Simulation summary

Sc3N2 (R-3m) / r²SCAN / lattice parameter along the a axis 3.208 angstrom / c 23.98 angstrom / density 3.796 g cm⁻³ / mean NN distance 2.204 angstrom
2H-AlP / r²SCAN / lattice parameter along the a axis 3.862 angstrom / c 6.346 angstrom / density 2.348 g cm⁻³ / mean NN distance 2.367 angstrom / min. P–1NN distance 2.367 angstrom / longest center-to-vertex distance in the P coordination polyhedron 2.377 angstrom; vs measured: AlP (cubic, F-43m): density 2.4 g/cm³ (300 K)
In2Al2N3As (Pmm2) / r²SCAN / lattice parameter along the a axis 3.417 angstrom / b-axis lattice constant 3.585 angstrom / c 10.02 angstrom / density 5.421 g cm⁻³ / mean NN distance 2.060 angstrom
BaSr2MgSi2O8 (P-3m1) / HSE06 / lattice parameter along the a axis 5.502 angstrom / c 7.009 angstrom / density 4.709 g cm⁻³ / mean NN distance 1.849 angstrom
rhombohedral BaTiO3 (R3m), at 16 GPa / PBEsol / lattice parameter along the a axis 5.478 angstrom / c 6.709 angstrom / density 6.662 g cm⁻³ / mean NN distance 2.097 angstrom / min. Ba–1NN distance 2.739 angstrom / longest center-to-vertex distance in the Ba coordination polyhedron 2.739 angstrom; vs measured: BaTiO3 (R3m) at ambient pressure: a = 5.656, c = 6.953 Å (diffraction); BaTiO3 (tetragonal, P4mm) at ambient pressure: density 6000 kg/m³
ordered Cd0.4Zn0.6Te (I-4m2) / r²SCAN / lattice parameter along the a axis 4.437 angstrom / c 31.63 angstrom / density 5.647 g cm⁻³ / mean NN distance 2.695 angstrom
α-BeO, ε_[11-20] = +2%, uniaxial / r²SCAN / lattice parameter along the a axis 2.698 angstrom / c 4.364 angstrom / density 2.983 g cm⁻³ / mean NN distance 1.645 angstrom / min. Be–1NN distance 1.645 angstrom / longest center-to-vertex distance in the Be coordination polyhedron 1.659 angstrom; vs measured: unstrained BeO (P63mc): density 3.025 g/cm³ (given as specific gravity); unstrained BeO (bromellite (zincite type), P63mc): a = 2.698, c = 4.377 Å (299 K, X-ray diffraction)
Ga2Al3N5 (Imm2), at 15 GPa / r²SCAN / lattice parameter along the a axis 3.063 angstrom / b-axis lattice constant 15.32 angstrom / c 4.321 angstrom / density 4.757 g cm⁻³ / mean NN distance 1.859 angstrom / min. N–1NN distance 1.845 angstrom
ZrPtZnIn (Imm2) / r²SCAN / lattice parameter along the a axis 4.651 angstrom / b-axis lattice constant 4.651 angstrom / c 6.615 angstrom / density 10.83 g cm⁻³ / mean NN distance 2.853 angstrom / Pt–neighbour distance averaged over the 8 closest atoms 2.854 angstrom
AgAu5In2 (I4/mmm) / r²SCAN (remark: doubtful: the k-mesh, or the interpolation on it, may be too coarse) / lattice parameter along the a axis 6.140 angstrom / c 7.818 angstrom
Mo6B3C (Amm2), under biaxial strain of -0.5% in the (001) plane / r²SCAN / lattice parameter along the a axis 3.117 angstrom / b-axis lattice constant 8.386 angstrom / c 8.562 angstrom / density 9.203 g cm⁻³ / mean NN distance 2.201 angstrom / longest center-to-vertex distance in the C coordination polyhedron 2.408 angstrom
HgZn4Te5 (I-4m2) / HSE06 / lattice parameter along the a axis 4.397 angstrom / c 31.24 angstrom / density 6.048 g cm⁻³ / mean NN distance 2.682 angstrom / min. Te–1NN distance 2.663 angstrom / longest center-to-vertex distance in the Te coordination polyhedron 2.813 angstrom
ZnS (P63mc) / r²SCAN / lattice parameter along the a axis 3.810 angstrom / c 49.80 angstrom / density 4.134 g cm⁻³ / mean NN distance 2.333 angstrom / min. Zn–1NN distance 2.333 angstrom / longest center-to-vertex distance in the Zn coordination polyhedron 2.338 angstrom; vs measured: a = 3.82, c = 50.08 Å (16-layer polytype, diffraction); ZnS (α (hexagonal), P63mc): density 4.09 g/cm³ (theoretical density)
InGeGaTe3 (P3m1) / r²SCAN / lattice parameter along the a axis 4.290 angstrom / c 10.41 angstrom / density 6.404 g cm⁻³ / mean NN distance 2.988 angstrom
MnNiPdO6 (P312) / r2SCAN+rVV10 / lattice parameter along the a axis 4.999 angstrom / c 4.350 angstrom / density 5.575 g cm⁻³ / mean NN distance 1.893 angstrom
calcite-type MgCO3, under biaxial strain of +0.75% in the (0001) plane / PBEsol / lattice parameter along the a axis 4.683 angstrom / c 14.79 angstrom / density 2.989 g cm⁻³ / mean NN distance 1.457 angstrom / min. O–1NN distance 1.294 angstrom / longest center-to-vertex distance in the O coordination polyhedron 1.294 angstrom; vs measured: unstrained MgCO3 (R-3c): density 2960 kg/m³ (298 K); unstrained MgCO3 (magnesite, R-3c): a = 4.633, c = 15.016 Å (synthetic)